Simulation summary

Formula; Space group; Method; Result; expt.
LiZnP; F4̄3m; AM05; mean atomic volume 15.2 Å3/atom; volume 16.08 Å³/atom (diffraction)
W2IrPt; Pmm2; PET-OMAD-S (machine-learned potential); "GH 158.0 GPa; VRH Young's modulus 408.3 GPa; Poisson's ratio νH in the Hill approximation 0.292; longitudinal sound speed in the polycrystalline material 5.053 km/s; vt (polycrystal) 2.739 km/s; Debye temperature ΘD from the average sound velocity 369.9 K"; -